Simulation summary

RbK2Cu3Sb2 [R-3m], with the lattice vectors of RbK2Cu3As2
functional: HSE06 hybrid DFT
computed E_gap: 1.63 eV

CAl4Br6O [R3m]
functional: HSE06+D3(BJ)
computed E_gap: 2.86 eV

ScNi2Pt2Au [Imm2]
functional: HSE06 hybrid DFT
computed E_gap: 0.00 eV

Ta5Nb3 [Im-3m]
functional: HSE06 hybrid DFT
computed E_gap: 0.00 eV

Sb4GaP3As2 [Cm]
functional: TASK
computed E_gap: 0.00 eV

Hf5S6Te4 [P3m1]
functional: DFT-LDA
computed E_gap: 0.00 eV

CdGaSbSe [R3m]
functional: M06-SX
computed E_gap: 0.94 eV

PtAg3Au3In5 [P3m1]
functional: HSEsol
computed E_gap: 0.00 eV

CuIn3Sb2Te2 [P-4m2]
functional: SG4
computed E_gap: 0.00 eV

InGa3N3As [R3m]
functional: r2SCAN meta-GGA
computed E_gap: 0.00 eV

Cs2CdClI3 [Immm]
functional: HSE06 hybrid DFT
computed E_gap: 2.86 eV

Sn4S3Te [Amm2]
functional: HSEsol
computed E_gap: 0.00 eV

SiSbTe3 [Cm]
functional: r2SCAN+rVV10
computed E_gap: 0.00 eV
experiment: SiSbTe3 (R-3): band gap 0.6 eV (powder, optical absorption edge)

PdGeSe4 [P2/m], +2% biaxial strain in the (100) plane
functional: DFT-LDA
computed E_gap: 0.00 eV

Li3TaO4 [Pmn2_1], pressurized to 2.5 GPa
functional: DD-r2SCANH
computed E_gap: 6.91 eV
experiment: Li3TaO4 (alloy, Fm-3m) at ambient pressure: band gap 4.65 eV

HoSb2O4Cl [P4/mmm]
functional: HSE06 hybrid DFT
computed E_gap: 1.71 eV

ZrNb2WC4 [C2/m]
functional: HSE06 hybrid DFT
computed E_gap: 0.00 eV

Sc2Au2Cd3 [R-3m], -3.6% biaxial strain in the (0001) plane, other dimensions held
functional: DFT (PBEsol)
computed E_gap: 0.00 eV

Na3SiTe3 [C2/m]
functional: DFT-LDA
computed E_gap: 1.40 eV

SiGe5O12 [Cm], at 3 GPa
functional: evGW0@r2SCAN
computed E_gap: 7.01 eV

MoMnSe4 [C2/m], with the lattice vectors of CrMnSe4
functional: rev-vdW-DF2
computed E_gap: 0.00 eV

Au4S3 [I4_1/amd]
functional: r2SCAN meta-GGA
computed E_gap: 0.00 eV

Mg4Ta2O9 [P3c1]
functional: DFT (PBEsol)
computed E_gap: 4.19 eV

Ca3HfGeO7 [I4mm], with the lattice vectors of Sr3HfGeO7
functional: HSE06 hybrid DFT
computed E_gap: 3.92 eV

Ba2Au3 [R-3m]
functional: DFT-LDA
computed E_gap: 0.00 eV

Re2GaC [P6_3/mmc]
functional: MS0
computed E_gap: 0.00 eV

Zn2Pb2SSe2Te [Amm2]
functional: HSE06 hybrid DFT
computed E_gap: 1.10 eV

La3Zn4Si2 [P-62m], with the lattice vectors of Sc3Zn4Si2
functional: HSE06 hybrid DFT
computed E_gap: 0.00 eV

BAl2P2As [P3m1]
functional: HSE06 hybrid DFT
computed E_gap: 1.74 eV

CsCd4N2As [P4/mmm], with the lattice vectors of CsZn4N2As
functional: HSE06 hybrid DFT
computed E_gap: 0.00 eV

Ba3RuO5 [Immm]
functional: r2SCAN meta-GGA
computed E_gap: 0.00 eV

Mn2AlB2 MAB phase, biaxial ε∥ = +1.2%, (001) plane
functional: TASK
computed E_gap: 0.00 eV
experiment: unstrained Mn2AlB2 (Cmmm): band gap 0 eV (metallic, no gap)